First-principles data

## Mn3SnAs (R-3m)
r²SCAN results
remark: not the ground state
density of states within about 0.4 eV of the Fermi level: 0.684 states/eV per atom
largest spin moment on one atom: 3.226 μB

## InLiO (P4/mmm)
DFT-LDA results
density of states within about 0.4 eV of the Fermi level: 0.157 states/eV per atom

## Ba2YCu3O8 (P4/mmm, tetragonal), -1% biaxial strain in the (001) plane
WC results
density of states within about 0.4 eV of the Fermi level: 0.484 states/eV per atom

## Nb2S2SeTe (P3m1), P3m1 order with 8% unlike pairs
PBE+D3(BJ) results
density of states within about 0.4 eV of the Fermi level: 0.699 states/eV per atom
energy relative to the P3m1 order with 23% unlike pairs: -14.08 meV/atom

## Ti6AlSiC4 (P-6m2, hexagonal)
GGA-PBEsol results
density of states within about 0.4 eV of the Fermi level: 0.316 states/eV per atom

## Mn5Ge3 (P63/mcm), on the lattice of Mn5Si3
AM05 results
density of states within about 0.4 eV of the Fermi level: 0.903 states/eV per atom
spin polarisation near the Fermi level: -4.39 %
largest spin moment on one atom: 2.800 μB
measured: unstrained Mn5Ge3 (hexagonal D8_8 Mn5Si3-type, P63/mcm): ordered moment 2.6 μB (for Mn, magnetometry)

## Mn2Pt2GaBi (R3m, rhombohedral), no spin
GGA-PBE results
density of states within about 0.4 eV of the Fermi level: 1.937 states/eV per atom
energy relative to the ferromagnetic start: 1505 meV per Mn atom

## alpha-AgF2, -2% uniaxial strain along [100]
rVV10 results
density of states within about 0.4 eV of the Fermi level: 0.557 states/eV per atom

## NiSe2 (Pa-3, cubic)
GGA-PBEsol results
density of states within about 0.4 eV of the Fermi level: 0.597 states/eV per atom

## Li4MoFe3P4 (Amm2, orthorhombic)
GGA-PBE results
density of states within about 0.4 eV of the Fermi level: 0.494 states/eV per atom
spin polarisation near the Fermi level: -29.73 %
largest spin moment on one atom: 1.380 μB

## Mo4S5SeTe2 (P3m1, trigonal)
rev-vdW-DF2 results
density of states within about 0.4 eV of the Fermi level: 0.114 states/eV per atom

## Mo3ReS8 (Pmm2, orthorhombic)
vdW-DF-C09 results
density of states within about 0.4 eV of the Fermi level: 0.240 states/eV per atom